DFT results

With GGA-PBEsol, we obtain for CoTi3Hf3SeS (P-6, No. 174) ((0001) plane strained biaxially by +0.8%) an average volume per atom of 16.1 Å³ per atom. With r²SCAN, we obtain for AgInPb5 (P4/mmm) an average volume per atom of 30.0 Å³ per atom. With PET-OMat-S+D3(BJ) (machine-learned potential), we obtain for NaCl (R3m, No. 160) ((11-20) plane strained biaxially by +1.5%) an average volume per atom of 28.9 Å³ per atom. Measurements on unstrained NaCl (Fm-3m) find a volume of 21.99 Å³/atom (293 K, diffraction). With r²SCAN, we obtain for VMgBr6 (R-3, No. 148) ((0001) plane strained biaxially by +1.5%) an average volume per atom of 27.0 Å³ per atom.